First-principles data

Calculations on trigonal lanthanum aluminum germanide LaAl2Ge2 (P-3m1) (+0.75% biaxial strain in the (0001) plane) with DFT (PBEsol) yield a volume per atom of 22.2 Å³/atom. Measurements on unstrained LaAl2Ge2 (P-3m1) find a volume of 22.43 Å³/atom (diffraction).
Calculations on cubic iridium lithium nitride IrLi3N (Pm-3m) with DFT (PBEsol) yield a formation enthalpy of 0.48 eV per atom.
Calculations on orthorhombic CaTiO3 (Pnma) with revPBE yield a volume per atom of 11.6 Å³/atom. Measurements on it find a volume of 11.18 Å³/atom (diffraction).
With DFT (PBE), we obtain for CoAu2InSb (P3m1) a magnetization M of 0.32 μB per atom.